[PBE+D3(BJ)] In4Se3S (P3m1), -1% biaxial strain in the (0001) plane: cell volume per atom = 27.9 Å^3/atom
[PBEsol] ordered Ga0.5In0.5As (F-43m, No. 216): cell volume per atom = 25.5 Å^3/atom
[GFN1-xTB (tight binding)] Ga4NAs3 (Cmmm, No. 65), at 4 GPa: cell volume per atom = 16.4 Å^3/atom
[PET-OMat-S (machine-learned potential)] iron nickel silicide (FeNiSi2) (Pmn2_1, No. 31), -4.5% biaxial strain in the (001) plane: cell volume per atom = 11.3 Å^3/atom
[PET-OMat-S (machine-learned potential)] silver cobalt oxide (Ag2CoO2) (R-3m, No. 166): cell volume per atom = 12.0 Å^3/atom
[SevenNet-0 (machine-learned potential)] lithium silver zinc germanide (Li4Ag2ZnGe) (R3m, No. 160), -0.75% uniaxial strain along [0001]: cell volume per atom = 15.8 Å^3/atom
[LDA] cubic CsPbBr3 (Pm-3m): cell volume per atom = 38.6 Å^3/atom [lab value: volume = 40.45 Å³/atom (diffraction)]
[r2SCAN] Fe7Co intermetallic (Im-3m, No. 229), +2% biaxial strain in the (001) plane: cell volume per atom = 11.7 Å^3/atom
[SevenNet-0 (machine-learned potential)] CoCuGe2 (Pmn21), +1% biaxial strain in the (100) plane: cell volume per atom = 14.0 Å^3/atom
[PBE+D4] ZnIn2Se4 (I-4), +2% biaxial strain in the (001) plane: cell volume per atom = 27.3 Å^3/atom [lab value: unstrained ZnIn2Se4 (I-4): volume = 26.60 Å³/atom (diffraction)]
[BLYP] Cu5CoSn2 intermetallic (Pmm2, No. 25): cell volume per atom = 15.3 Å^3/atom
[PBEsol] ordered Cd0.5Zn0.5O (R3m, No. 160), at 8 GPa: cell volume per atom = 13.1 Å^3/atom
[PBEsol] YB6 (Pm-3m): cell volume per atom = 9.7 Å^3/atom
[PBEsol] Nb (Im-3m): cell volume per atom = 17.7 Å^3/atom [lab value: volume = 18.07 Å³/atom (diffraction)]
[PBE] indium gallium aluminum arsenide (InGaAlAs3) (P3m1, No. 156): cell volume per atom = 25.7 Å^3/atom
[PET-OMat-S+D3(BJ) (machine-learned potential)] ordered Mg0.25Zn0.75O (I-42m, No. 121), +1.5% biaxial strain in the (100) plane: cell volume per atom = 12.2 Å^3/atom
[PET-OMat-S (machine-learned potential)] tin silicide (SnSi11) (P-4m2, No. 115), +3% biaxial strain in the (001) plane: cell volume per atom = 22.2 Å^3/atom
[r2SCAN] cubic perovskite ZnKF3 (Pm-3m, No. 221), -1.6% uniaxial strain along [001]: cell volume per atom = 13.2 Å^3/atom [lab value: unstrained ZnKF3 (Pm-3m): volume = 13.29 Å³/atom (diffraction)]
[BLYP] alpha-quartz SiO2 (P3221): cell volume per atom = 13.9 Å^3/atom [lab value: volume = 12.54 Å³/atom (diffraction)]
[PBEsol] platinum palladium nickel silicide (PtPd2NiSi4) (Pm, No. 6), +3% biaxial strain in the (001) plane: cell volume per atom = 14.4 Å^3/atom
[PBEsol] scandium copper indium oxide (ScCu3In2O6) (C2/m, No. 12): cell volume per atom = 13.4 Å^3/atom
[PBEsol] Pb2TiSnO6 (P4/mmm): cell volume per atom = 12.8 Å^3/atom
[PBE+D3(BJ)] HgClI (P-4m2, No. 115): cell volume per atom = 33.9 Å^3/atom
[SevenNet-l3i5 (machine-learned potential)] Sn2Al (I4/mmm), -1.5% uniaxial strain along [110]: cell volume per atom = 24.2 Å^3/atom